| Formula | Space group | Method | Result | measured |
|---|---|---|---|---|
| GaAsO3 | R3m | HSE06 | computed least direct gap 5.52 eV | - |
| Mg<sub>4</sub>K<sub>3</sub>Se<sub>4</sub>Br<sub>3</sub> | Amm2 | r²SCANh | computed least direct gap 4.03 eV; density 3.05 g/cm³ | - |
| AgHgSBr | P4/mmm | HSE06 | computed least direct gap 2.59 eV | - |
| LiOH·H<sub>2</sub>O | C2/m | HSE06+D3 | computed least direct gap 7.01 eV; density 1.59 g/cm³; energy above competing phases -8 meV/atom | density = 1.51 g/cm³ (293 K) |
| BiMg<sub>2</sub>O<sub>6</sub>P | Cmcm | r²SCAN+rVV10 | computed least direct gap 4.28 eV | - |
| Cu<sub>2</sub>KP | P4/nmm | HSEsol | computed least direct gap 0.91 eV; density 3.75 g/cm³; energy above competing phases -13 meV/atom | - |
| MgPbTl<sub>2</sub>Te<sub>4</sub> | I-42m | HSE06 | computed least direct gap 0.36 eV | - |
| RhLiRb<sub>2</sub>Br<sub>6</sub> | Fm-3m | HSE06 | computed least direct gap 2.29 eV | - |
| Rb2NbVCl6 | P-3m1 | r²SCAN+U+rVV10 | computed least direct gap 1.96 eV | - |
| rutile-type ZrO<sub>2</sub> | - | HSE06 | computed least direct gap 5.28 eV; density 5.35 g/cm³ | ZrO2 (monoclinic, P21/c): smallest direct gap = 5.3 eV (electron energy loss spectroscopy); ZrO2 (phase not stated): density = 5.7 g/cm³ (298 K) |
| Au<sub>3</sub>Na<sub>2</sub>CsSb<sub>2</sub> | R-3m | HSE06 | computed least direct gap 0.80 eV; density 7.20 g/cm³; energy above competing phases -1 meV/atom | - |
| Ba7O4I6 | Cm | r²SCAN+rVV10 | computed least direct gap 2.01 eV | - |
| tetragonal Na3SbS4 | P-421c | r²SCAN | computed least direct gap 2.43 eV | - |
| SnAl<sub>2</sub>ZnN<sub>4</sub> | I-4 | r²SCANh | computed least direct gap 2.97 eV; density 5.20 g/cm³; energy above competing phases 15 meV/atom | - |
| LiGaS2 | I-42d | r²SCANh | computed least direct gap 4.29 eV; density 2.92 g/cm³; energy above competing phases -105 meV/atom | LiGaS2 (Pna21): density = 2.94 g/cm³ (calculated X-ray density); LiGaS2 (orthorhombic Pna21): band gap = 4.15 eV (single crystal, optical absorption) |
| Cs<sub>3</sub>BP<sub>2</sub> | C2/c | HSE06 | computed least direct gap 2.42 eV | - |